Simulation summary

We ran PBE on fcc iron in Fm-3m (remark: not the ground state) and found that its K<sub>0</sub> is 205 GPa. When Fe (Fm-3m) is measured, the bulk modulus is 127 GPa (fcc, zero-pressure term of linear pressure fit, synchrotron X-ray diffraction).

When InSc<sub>2</sub>AlN<sub>4</sub> in P-4m2 ((001) plane strained biaxially by +1.5%) is calculated with LDA (remark: doubtful), the hole effective mass (harmonic mean over directions) is 9.335 m₀.

When Sc<sub>2</sub>RuBiO<sub>6</sub> in R3 is calculated with MACE-MPA-0 (machine-learned potential), the softest optical mode frequency at q = 0 (negative if unstable) is 101.5 cm^-1.

We ran r2SCAN on silicon and found that its Hill-averaged shear modulus G<sub>H</sub> is 69.36 GPa, its E<sub>VRH</sub> is 168.3 GPa, its c<sub>11</sub> is 169.2 GPa, its c<sub>12</sub> is 62.16 GPa and its c<sub>44</sub> is 82.50 GPa. In experiments on it, the shear modulus is 65 GPa (single crystal, approximate), the Young's modulus is 165 GPa, the C11 is 166 GPa (diamond, single crystal, pure), the C12 is 64 GPa (cubic, single crystal, 298 K, adiabatic) and the C44 is 79.6 GPa (diamond, single crystal, pure).

When GeMo<sub>3</sub>C<sub>3</sub>Sn in P3m1 is calculated with r2SCAN, the DOS within ~0.2 eV of E<sub>F</sub> is 0.416 states/eV per atom.

We ran GFN1-xTB (tight binding) on WSeS in P-3m1 and found that its hole effective mass (harmonic mean over directions) is 1.015 m₀.

We ran PBEsol on ordered Zr<sub>0.75</sub>Ti<sub>0.25</sub>O<sub>2</sub> in I-42m ((110) plane strained biaxially by -1%) (remark: doubtful) and found that its CBM effective mass is 2.65 m₀.

We ran LDA on ZnSc<sub>2</sub>S<sub>2</sub>Se<sub>2</sub> in Cmm2 and found that its calculated density is 3.664 g cm⁻³, its ⟨d<sub>NN</sub>⟩ is 2.378 angstrom, its lattice parameter a is 8.014 angstrom, its b lattice parameter is 8.078 angstrom, its lattice parameter c is 5.283 angstrom and its average distance from the Sc site to its 4 nearest neighbors is 2.477 angstrom.

When Cs2GeSnCl6 in P4/mmm is calculated with PBEsol (remark: doubtful: the gap is so narrow that the bands may be inverted), the hole effective mass (harmonic mean over directions) is 0.049 m₀.

We ran PBE+D3(BJ) on Sc<sub>2</sub>Sb<sub>2</sub>S<sub>3</sub>Te<sub>3</sub> in Cm and found that its atomic volume is 27 Å³/atom.

We ran PBE on Fe6GaSb in P-6m2 (spins ferromagnetic) and found that its DOS within ~0.2 eV of E<sub>F</sub> is 0.668 states/eV per atom, its degree of spin polarisation around E<sub>F</sub> is -16.09 % and its maximum spin magnetic moment on a single atom is 2.361 μB.

We ran PBE+D3(BJ) on Mo<sub>3</sub>TaS<sub>8</sub> in P-6m2 and found that its formation energy is -1.0 eV per atom.

We ran vdW-DF on HAsTe<sub>3</sub> in R-3 (under 0.5 GPa pressure) and found that its DOS within ~0.2 eV of E<sub>F</sub> is 0.587 states/eV per atom.

When beta-iron tetraphosphide ((001) plane strained biaxially by -1.5%) is calculated with PBEsol, the atomic volume is 14 Å³/atom. When unstrained FeP4 (C2/c) is measured, the volume is 14.55 Å³/atom (diffraction).

We ran PBE on ordered Ga<sub>0.75</sub>Al<sub>0.25</sub>N in P3m1 and found that its atomic volume is 11 Å³/atom.

We ran PBE+U on Co<sub>7</sub>SnO<sub>12</sub> in R-3 and found that its maximum spin magnetic moment on a single atom is 1.850 μB.

When BaTi<sub>2</sub>SnO<sub>6</sub> in P4/mmm is calculated with MACE-MPA-0 (machine-learned potential) (remark: without LO-TO splitting), the highest optical phonon frequency at Γ is 648 cm^-1.

When CoCuAl in Imma is calculated with WC, the total magnetic moment per atom is 0.3 μ_B/atom.

We ran PBEsol on NaHg2 in P6/mmm and found that its calculated band gap is 0.0 eV. As measured, NaHg2 (P6/mmm) has a band gap of 0 eV (hexagonal, a metal, no gap).

We ran PBE+D3(BJ) on Bi<sub>3</sub>SbTe<sub>6</sub> in R3m (+1% biaxial strain in (001), no Poisson relaxation) and found that its calculated band gap is 0.2 eV.

We ran PET-OMat-S (machine-learned potential) on GeSi3C3Sn in P3m1 and found that its atomic volume is 14 Å³/atom.

When CoNi<sub>3</sub>Si<sub>4</sub> in R3 (under uniaxial strain of +2% in the [0001] direction, other dimensions fixed) is calculated with PET-MAD-S 1.6 (machine-learned potential), the E<sub>strain</sub> is 2.982 meV atom⁻¹ and the applied uniaxial stress (σ > 0 for tension) is 4.226 GPa.

When Mg<sub>5</sub>ZnO<sub>6</sub> in Cmmm ((001) plane strained biaxially by +1%) is calculated with HSE06@PBE, the calculated minimum direct band gap is 5.456 eV.

When CoRu3GeSi3 in Pm is calculated with LDA, the formation energy is -0.5 eV per atom.